Computed values

BaPbSn2O6 (I4mm) / LDA+U (remark: doubtful) / hole mass (harmonic mean over directions) 1.198 m_e
AgInNi₄ (P-6m2, #187) / PBEsol / volume 13 Å³ per atom
ReSe₂SnTe₂ (Pm, #6), at 4.5 GPa / r2SCAN+rVV10 / longest distance from Sn to its first shell of neighbours 3.018 Å / change in volume -8.921 %
Ir₂Sb (Fm-3m, #225) / MACE-MPA-0 (machine-learned potential) / lowest optical phonon at the zone centre (negative if imaginary) 140.0 cm⁻¹
CrN (P-6m2, #187), +2.25% shear strain between [1-100] and [11-20] / CHGNet 0.3.0 (machine-learned potential) / energy relative to the unstrained cell 0.855 meV/atom / shear stress 1.595 GPa
γ-TiAl (P4/mmm), -2% uniaxial strain along [100] / EAM (force field) / energy relative to the unstrained cell 3.978 meV/atom / uniaxial stress, positive in tension -3.911 GPa
As₂Mg₂NiO₈ (P2₁/c, #14) / PBE+U / net magnetic moment 0.0 μB per atom
Cd2SnGeO6 (R3), +1% biaxial strain in the (0001) plane / PBE / strain normal to the (0001) plane -0.996 %
In2Ga3AlP6 (Cm) / r2SCAN (remark: doubtful: it includes the strain energy of another functional's geometry) / formation energy -0.5 eV per atom
GeHf₃ (Pm-3n, #223), on the lattice of Nb3Ge / PBE / density of states within about 0.2 eV of the Fermi level 1.021 states/eV per atom / shear modulus (Hill average) 73.14 GPa / Young's modulus (Hill average) 196.0 GPa / elastic constant C11 372.3 GPa / elastic constant C12 119.4 GPa / elastic constant C44 49.85 GPa
GeI₃Tl (R3m, #160), +1.6% uniaxial strain along [0001] / GW (G0W0@PBE) / theoretical band gap 1.6 eV
Os₂RbS₆ (Fd-3m, #227), on the lattice of CsOs2S6 / PBE / density of states within about 0.4 eV of the Fermi level 0.979 states/eV per atom
ordered Sn₀.₅Si₀.₅O₂ (Pmn2₁, #31), +0.5% biaxial strain in the (001) plane / PBE / volume 10 Å³ per atom
cubic NaTaO3 (Pm-3m), +1% biaxial strain in the (001) plane / LDA (remark: without LO-TO splitting) / highest zone-center phonon frequency 613 cm⁻¹
IrO₄W (P-6m2, #187) / LDA (VWN) / density of states within about 0.2 eV of the Fermi level 0.947 states/eV per atom
ordered Cd₀.₂Zn₀.₈S₀.₂Se₀.₈ (R3m, #160), +0.75% uniaxial strain along [0001] / PBE / lattice constant a 4.063 Å / lattice constant c 50.65 Å / density 4.967 g/cm³ / mean distance to the nearest neighbour 2.471 Å / shortest distance from S to its first shell of neighbours 2.364 Å / longest distance from S to its first shell of neighbours 2.448 Å
Ga₂InN₃ (Cmc2₁, #36), -0.5% uniaxial strain along [100] / PBEsol / longest distance from Ga to its first shell of neighbours 1.974 Å
HfMo₃N₆Nb₂ (P3m1, #156) / PBEsol / density of states within about 0.4 eV of the Fermi level 0.467 states/eV per atom
CuGaO₂ (Pna2₁, #33) / SevenNet-0+D3(BJ) (machine-learned potential) / bulk modulus 101 GPa [observed: CuGaO2 (delafossite, R-3m): bulk modulus 202 GPa (powder)]
CGe₂Si₃ (P3m1, #156) / SCAN / volume 18 Å³ per atom
cubic BaTiO3 (Pm-3m), -0.8% biaxial strain in the (001) plane / PBE / volume 13 Å³ per atom [observed: unstrained BaTiO3 (Pm-3m): volume 12.86 Å³/atom (diffraction)]
NbRu₂Ti (Fm-3m, #225) / optB88-vdW / volume 15 Å³ per atom
ordered ZrS₀.₂₅Se₁.₇₅, freestanding sheet / r2SCAN / theoretical smallest direct gap 0.957 eV
Ge₇Si₄Sn₃ (R3m, #160), R3m order with 29% unlike pairs / r2SCAN+rVV10 (remark: doubtful: it includes the strain energy of another functional's geometry) / formation energy 0.1 eV per atom
L21 Fe₂SnTi, -1% biaxial strain in the (001) plane / PET-OMAD-S (machine-learned potential) (remark: without LO-TO splitting) / highest zone-center phonon frequency 274 cm⁻¹
Cu₂O₄SiZn (P-3m1, #164) / rigid-ion Morse (force field) / volume 11 Å³ per atom
KLaHf2O6 (P4/mmm) / PBE (remark: without LO-TO splitting) / highest zone-center phonon frequency 750 cm⁻¹
Zn2STe (R3m), +1.6% biaxial strain in the (0001) plane, other dimensions held / PBEsol / energy relative to the unstrained cell 4.626 meV/atom / mean in-plane stress, positive in tension 2.093 GPa
ordered W₀.₅Mo₀.₅S₂, freestanding sheet / SCAN / ionization potential 6.1 eV
ordered Sc₀.₅In₀.₂₅Al₀.₂₅N (Cmmm, #65), -2% uniaxial strain along [100] / PBE (remark: doubtful) / mean electron effective mass 0.29 electron masses
CuI₂O₂Sr₂, freestanding sheet, +0.5% biaxial strain in its plane / PBE / work function 6.1 eV
AgCl₆Cs₂Sb double perovskite (Fm-3m, #225) / LDA / mean electron effective mass 0.34 electron masses